Computed values

According to r2SCAN meta-GGA, PtGa (Pm-3m) has an average volume per atom of 14.8 Å^3/atom. According to r2SCAN+rVV10, YInF6 (P-6) has an average volume per atom of 12.4 Å^3/atom. At the r2SCAN meta-GGA level, NdCuO2 (P63/mmc) shows an average volume per atom of 17.2 Å^3/atom. Experiment gives NdCuO2 (R-3m) a volume of 16.99 Å³/atom (diffraction). According to r2SCAN meta-GGA, LaNiP (I41md) has an average volume per atom of 19.1 Å^3/atom. According to r2SCAN+rVV10, Hf2Se (C2/m) has an average volume per atom of 21.6 Å^3/atom. At the r2SCAN meta-GGA level, NbNiGe (Pnma) shows an average volume per atom of 14.1 Å^3/atom. According to DFT (PBE), LaNiAsO (P4/nmm) has an average volume per atom of 17.7 Å^3/atom. At the r2SCAN meta-GGA level, trisodium dithiophosphate (Fmm2) shows an average volume per atom of 18.3 Å^3/atom. In the lab, Na3PO2S2 (Pbca) shows a volume of 18.17 Å³/atom (diffraction). According to r2SCAN+rVV10, PbCl2 (Fm-3m) has an average volume per atom of 28.1 Å^3/atom. Experimentally, PbCl2 (Pnma) has a volume of 25.91 Å³/atom (diffraction). According to r2SCAN meta-GGA, NaZn(CO3)(OH) (Pc) has an average volume per atom of 10.5 Å^3/atom. According to r2SCAN meta-GGA, AcSi2P2N7 (Pmn21) has an average volume per atom of 11.9 Å^3/atom. At the HSE06+D3 level, Hg4Se3S5O28 (P1) shows an average volume per atom of 14.1 Å^3/atom.